Calculated properties

| Compound | Space group | Case | Functional | Remark | Result | expt. |
|---|---|---|---|---|---|---|
| ZnSbAs | P3m1 | - | GGA-PBEsol | without LO-TO splitting | highest Γ-point phonon frequency 153 1/cm | - |
| C2N2Se | Cmce | - | r²SCAN+D4 | - | average volume per atom 21 A^3/atom | C2N2Se (Pbca): volume = 20.38 Å³/atom (diffraction) |
| FeSCl7 | P1 | - | r²SCAN+D3(BJ) | - | density 2.383 g/cc; mean distance to the closest neighbouring atom 2.105 Å; cell parameter a 6.217 Å; b 8.089 Å; lattice constant c 9.607 Å; average distance from the S site to its 3 nearest neighbors 2.003 Å | - |
| Cr3Ge | Pm-3n | -4.5% biaxial strain in the (111) plane | GGA-PBEsol | doubtful: the average over energy may be far from the value at the Fermi level itself, and can even change the other way | D(E) averaged from about 0.2 eV below to about 0.2 eV above E_F 0.722 states/eV per atom | - |
| Sr2Si3 | Cmcm | (001)-plane biaxial strain: +1.2% | GGA-PBEsol | - | D(E) averaged from about 0.2 eV below to about 0.2 eV above E_F 0.492 states/eV per atom; strain energy E_s 1.931 meV per atom; average in-plane stress (σ_xx + σ_yy)/2 (tensile > 0) 1.195 GPa | - |
| W5Ta | P4/mmm | - | SG4 | - | average volume per atom 16 A^3/atom | - |
| Ba2SrCl6 | P-62m | on the lattice of Ba2SrBr6 | r²SCAN+D3(BJ) | - | orientationally averaged effective hole mass (harmonic average) 1.622 m₀ | - |
| Ti15Ru | Pm-3m | - | r²SCAN | - | average volume per atom 17 A^3/atom | - |